Calculations on ordered Ga₀.₂₅Al₀.₇₅N (space group No. 160) with PBEsol yield a V/N of 10.7 Å³/atom.
With SevenNet-0 (machine-learned potential), we obtain for Cu₂NiCo₂ (space group No. 166) a V/N of 11.3 Å³/atom.
Calculations on MgNa₂IBr₃ (space group No. 71) (at 1.5 GPa) with HSE06 yield a V/N of 30.7 Å³/atom.
Calculations on HgLiCsTe₂ (space group No. 119) with PET-MAD-S 1.6 (machine-learned potential) yield a V/N of 34.2 Å³/atom.
With PBEsol, we obtain for Rb3SbF6 (space group R3) (+2% biaxial strain in the (0001) plane) a V/N of 21.1 Å³/atom.
With PBEsol, we obtain for BaSb (space group No. 194) a V/N of 40.9 Å³/atom.
Calculations on Cu₅AgP (space group No. 123) (-1.2% biaxial strain in the (100) plane) with r2SCAN yield a V/N of 13.1 Å³/atom.
Calculations on Cr4InGa (space group P4/nmm) with PBEsol (remark: doubtful) yield a V/N of 13.1 Å³/atom.
Calculations on Zn₃Ag₄MgCa₂ (space group No. 115) with r2SCAN yield a V/N of 20.7 Å³/atom.
Calculations on AlB4N3As2 (space group R3m) with r2SCAN yield a V/N of 10.0 Å³/atom.
Calculations on MgScTi4Ni6 (space group I4/mmm) with MACE-MPA-0 (machine-learned potential) yield a V/N of 14.3 Å³/atom.
Calculations on ZnNi₄U (space group No. 216) (+1.6% biaxial strain in the (001) plane) with PBEsol yield a V/N of 13.1 Å³/atom.
With PBEsol, we obtain for InAg₄Mn₃ (space group No. 139) (remark: not the ground state) a V/N of 16.4 Å³/atom.
Calculations on RhZnTi₄ (space group No. 129) with PBEsol yield a V/N of 15.3 Å³/atom.
With r2SCAN, we obtain for In₄N₂PAs (space group No. 8) a V/N of 21.0 Å³/atom.
Calculations on BiIn (space group No. 11) with PBEsol yield a V/N of 29.2 Å³/atom. In experiments on BiIn (P4/nmm), the volume is 29.88 Å³/atom (diffraction).
With GFN1-xTB (tight binding), we obtain for Al₂In₃P₃As₂ (space group No. 160) (at 4 GPa) a V/N of 23.2 Å³/atom.
Calculations on Ta5Rh (space group C2/m) with MACE-MPA-0 (machine-learned potential) yield a V/N of 17.5 Å³/atom.
With SevenNet-0 (machine-learned potential), we obtain for Al₅Cu₂AgNi₂ (space group No. 12) (+1.2% biaxial strain in the (010) plane) a V/N of 14.6 Å³/atom.
Calculations on ordered Mg₀.₂₅Hg₀.₇₅S (space group No. 160) (-1% uniaxial strain along [1-100]) with TM yield a V/N of 24.9 Å³/atom.
With PBEsol, we obtain for NiGe₄ (space group No. 152) a V/N of 16.4 Å³/atom.
Calculations on Be₆Cd₂S₅Te₃ (space group No. 156) with PET-MAD-S 1.6 (machine-learned potential) yield a V/N of 19.9 Å³/atom.
Calculations on PtTaS₄ (space group No. 10) (at 1 GPa) with HSE06+D3(BJ) yield a V/N of 18.2 Å³/atom.
With HSEsol, we obtain for Cu₄CoNb (space group No. 216) (-1.5% biaxial strain in the (001) plane) a V/N of 11.8 Å³/atom.
With HSE06, we obtain for Ba3ZnN2O (space group P4/mmm) a V/N of 22.0 Å³/atom.
With HSE06, we obtain for monoclinic Ga₂S₃ (space group No. 9) (+3.6% biaxial strain in the (001) plane) a V/N of 23.4 Å³/atom. Experimentally, unstrained Ga2S3 (Cc) has a volume of 21.34 Å³/atom (294 K, diffraction).
With rev-vdW-DF2, we obtain for Ge2SnSe2Te2 (space group C2/m) a V/N of 27.3 Å³/atom.
With LDA, we obtain for Mn₃Ge (space group No. 221) a V/N of 11.3 Å³/atom.
With r2SCAN, we obtain for Cr3Sn (space group Pm-3n) a V/N of 13.4 Å³/atom.
With r2SCAN, we obtain for Al₅Mo (space group No. 182) a V/N of 15.1 Å³/atom. In the lab, it shows a volume of 15.43 Å³/atom (diffraction).
With SevenNet-0 (machine-learned potential), we obtain for AuZnAg₈La₁₀ (space group No. 139) a V/N of 27.9 Å³/atom.
Calculations on CuNiH₆ (space group No. 148) with r2SCAN yield a V/N of 6.9 Å³/atom.